Formula  Symmetry  Case  experiment  Theory  Remark  Result
monoclinic Pb$_3$SeSn$_2$Te$_4$  Cm  -  -  GGA-PBEsol  -  mean distance from the Pb site to its first shell of neighbours 3.171 Å
rhombohedral GeSi$_3$Sn  R3m  biaxially strained by -1% in the (0001) plane  -  GGA-PBEsol  -  density of states within about 0.2 eV of the Fermi level 0.090 states/eV per atom; energy relative to the unstrained cell 2.437 meV/atom; mean in-plane stress, positive in tension -1.587 GPa
rhombohedral Al$_2$BaO$_6$Zr  R32  -  -  MACE-MPA-0+D3(BJ) (machine-learned potential)  -  lowest optical phonon at the zone centre (negative if imaginary) -252.6 cm⁻¹
orthorhombic Mo$_2$NbNi$_{12}$Ta  Pmm2  -  -  MACE-MPA-0 (machine-learned potential)  -  volume 12.2 Å³ per atom
cubic PtW$_3$  Pm$\bar{3}$m  lattice fixed to that of Ni$_3$Pt  -  GGA-PBEsol  -  density of states within about 0.2 eV of the Fermi level 0.573 states/eV per atom; mean Fermi velocity 8.526 10⁵ m/s
orthorhombic Nb$_2$Rh$_4$TaTi  Amm2  -  -  GGA-PBE  doubtful: it includes the strain energy of another functional's geometry  energy of formation -0.53 eV per atom
monoclinic GeO$_4$Sn$_3$  Cm  -  -  DFT-LDA  -  hole mass (harmonic mean over directions) 0.832 m_e
tetragonal FeMnNb$_2$  P4/mmm  -  -  WC  -  density of states within about 0.2 eV of the Fermi level 0.796 states/eV per atom; spin polarisation near the Fermi level 50.13 %; largest spin moment on one atom 1.153 μB
tetragonal GeSi$_3$  P$\bar{4}$m2  under biaxial strain of +3.6% in the (100) plane, other dimensions fixed  Si0.75Ge0.25 (diamond-type random alloy, Fd-3m): highest zone-centre phonon 502 cm⁻¹ (film, 300 K, Raman scattering)  r²SCAN  without LO-TO splitting  top optical phonon 466 cm⁻¹
tetragonal Cl$_4$MgZn  P$\bar{4}$m2  -  -  PET-MAD-S 1.6+D3(BJ) (machine-learned potential)  -  volume 24.6 Å³ per atom
orthorhombic BaCsI$_3$  Pnma  [001] axis strained uniaxially by -2.25%  -  GGA-PBEsol  -  volume 47.7 Å³ per atom
trigonal GaIn$_3$SSe$_3$  P3m1  -  -  SevenNet-l3i5+D3(BJ) (machine-learned potential)  -  elastic constant C44 6.71 GPa
rhombohedral CdGaInO$_4$  R3m  lattice fixed to that of ScCdInO$_4$  -  r²SCAN  -  mean distance to the nearest neighbour 2.091 Å; mean distance from the Ga site to its 5 nearest neighbours 1.993 Å
Fe3CoB4  Pm  -  -  r2SCAN+rVV10  -  density of states within about 0.2 eV of the Fermi level 0.577 states/eV per atom; spin polarisation near the Fermi level -28.36 %; largest spin moment on one atom 2.084 μB
tetragonal AgCuNi$_4$Sn$_2$  P4/mmm  [100] axis strained uniaxially by +0.5%  -  PET-OMat-S (machine-learned potential)  -  volume 14.0 Å³ per atom
orthorhombic CoSb$_2$  -  under biaxial strain of -3% in the (010) plane, other dimensions fixed  -  GGA-PBEsol  -  density of states within about 0.2 eV of the Fermi level 0.270 states/eV per atom; energy relative to the unstrained cell 33.93 meV/atom; mean in-plane stress, positive in tension -9.874 GPa
trigonal AlAs$_2$Ga  P3m1  at a pressure of 1 GPa  -  MS2  -  hole mass (harmonic mean over directions) 0.200 m_e
tetragonal C$_2$MoZr  P4/mmm  -  -  GGA-PBEsol  -  bulk modulus 289 GPa
C15 CaAl2  Fd-3m  -  density 2.405 g/cm³ (X-ray density), a = 8.038 Å (Cu2Mg type)  r²SCAN  -  density 2.458 g/cm³; mean distance to the nearest neighbour 2.984 Å; lattice constant a 7.980 Å; shortest distance from Al to another atom 2.821 Å
FePtPdNi  Pmmm  +1.5% biaxial strain in the (010) plane, other dimensions held  -  GGA-PBEsol  -  net moment 1.17 μB per atom
tetradymite-type Sb2SeTe2  R-3m  +3.6% uniaxial strain along [0001]  unstrained Sb2SeTe2 (rhombohedral tetradymite, R-3m): a = 4.178, c = 29.896 Å (300 K, hexagonal setting, powder XRD)  PBE+D3(BJ)  -  lattice constant a 4.157 Å; lattice constant c 30.36 Å; density 6.334 g/cm³; mean distance to the nearest neighbour 2.987 Å; shortest distance from Se to its first shell of neighbours 3.000 Å; longest distance from Se to its first shell of neighbours 3.000 Å
B2 ScAl  Pm-3m  -1.5% biaxial strain in the (001) plane, other dimensions held  -  PW91  -  density of states within about 0.2 eV of the Fermi level 0.387 states/eV per atom; mean Fermi velocity 4.442 10⁵ m/s
SnWO5  Pm  -  -  GGA-PBEsol  -  lattice constant a 3.794 Å; lattice constant b 3.778 Å; lattice constant c 6.730 Å; density 6.650 g/cm³; mean distance to the nearest neighbour 1.898 Å; β of the conventional cell 98.02 °
trigonal Pb$_3$Se$_2$Te  P$\bar{3}$m1  biaxially strained by -1.5% in the (0001) plane  -  MACE-MPA-0 (machine-learned potential)  without LO-TO splitting  top optical phonon 170 cm⁻¹
cubic Ni$_4$O$_8$SnTi  F$\bar{4}$3m  -  -  DFT-LDA  not the ground state  largest spin moment on one atom 1.488 μB
KBaTi2O6  P4/mmm  +2.4% biaxial strain in the (001) plane  -  DFT-LDA  -  volume 12.4 Å³ per atom
tetragonal Pb$_4$SSe$_3$  P4/mmm  -  -  GGA-PBEsol  without LO-TO splitting  top optical phonon 173 cm⁻¹
orthorhombic Mo$_2$Se$_8$TaW  Pmm2  [100], [001] shear strain component = +2.25%  -  PBE+D3(BJ)  doubtful  density of states within about 0.4 eV of the Fermi level 0.274 states/eV per atom
trigonal I$_4$PbZn  P3m1  under biaxial strain of +2.4% in the (0001) plane, other dimensions fixed  -  PBE+D3(BJ)  -  mean distance to the nearest neighbour 3.073 Å; shortest distance from Pb to its first shell of neighbours 3.214 Å; longest distance from Pb to its first shell of neighbours 3.214 Å
hexagonal AlFe$_3$  P6$_3$/mmc  at a pressure of 12 GPa  -  GGA-PBEsol  -  volume 11.0 Å³ per atom
PdO2  P42/mnm  at 2 GPa  -  CHGNet 0.3.0 (machine-learned potential)  -  volume 11.1 Å³ per atom
hexagonal C$_2$TiV  P$\bar{6}$m2  -  -  GGA-PBEsol  -  density of states within about 0.2 eV of the Fermi level 0.437 states/eV per atom; mean Fermi velocity 4.621 10⁵ m/s